Computed values

Li2TlAsS4 [I-42m, #121] / r2SCAN / E_form -0.78 eV/atom
Ag2Bi2ZrO4Se2 [I4/mmm, #139] / r2SCAN+D3(BJ) / atomic volume 16.4 Å³ per atom
PbSnGePAs [P1, #1], on the lattice of CdSnGePAs / optB86b-vdW / average DOS within approximately ±0.2 eV of the Fermi level 0.358 states/eV per atom
HgCdSTe [R3m] / SevenNet-0 (machine-learned potential) / stiffness matrix element C44 7.77 GPa / Hill-averaged Poisson ratio 0.387 / longitudinal sound velocity vl (polycrystalline) 2.837 km s⁻¹ / polycrystalline transverse sound velocity 1.219 km s⁻¹ / Debye temperature derived from elastic moduli 129.7 K
Zr2MnZn [P4/mmm, #123], at 2.5 GPa / r2SCAN / lattice parameter a 4.527 Å / lattice constant c 3.287 Å / D_calc 7.464 g/cm3 / mean nearest-neighbour (NN) spacing 2.797 Å / minimum first-shell distance around Zr 2.797 Å / longest Zr bond length in the first coordination shell 2.797 Å
Cr5Ga2C3 [R-3m, #166] / PBEsol / theoretical band gap 0.00 eV
Ag4Cu2Sn2SOTe6 [Cm] / r2SCAN / average distance from the Cu site to its first coordination shell 2.447 Å
Nb2Mo2CN3 [P3m1], +2.4% uniaxial strain along [0001] / WC / theoretical band gap 0.00 eV
Rh2O3(II)-type Al2O3 / LDA / theoretical band gap 5.84 eV [expt.: Al2O3 (phase not stated): band gap = 8.8 eV (direct)]
BeCu2ZrS4 [P1, #1] / HSE06 / theoretical band gap 1.82 eV
chalcopyrite CuAlSe2, +1% uniaxial strain along [001], other dimensions held / r2SCAN / me* 0.15 m0
ReFe [Pmma] / mBEEF / average DOS within approximately ±0.2 eV of the Fermi level 0.886 states/eV per atom / Fermi velocity averaged over the Fermi surface 4.024 10⁵ m/s
Hf2Si [P-62m, #189] / HSE06 / theoretical band gap 0.00 eV
MgV2O5 [Cmcm, #63], +2.4% uniaxial strain along [001], other dimensions held / r2SCAN (remark: doubtful) / hole conductivity effective mass (directional harmonic mean) 5.295 m0
C4H8I4Sn [P-42_1c, #114], at 1.5 GPa / CHGNet 0.3.0+D3(BJ) (machine-learned potential) / atomic volume 16.5 Å³ per atom [expt.: C4H8I4Sn (P-421c) at ambient pressure: volume = 19.25 Å³/atom (298 K, diffraction)]
Pt2Cu3Ga2 [R3m, #160], +1.5% uniaxial strain along [0001] / r2SCAN-L / average DOS within approximately ±0.2 eV of the Fermi level 0.401 states/eV per atom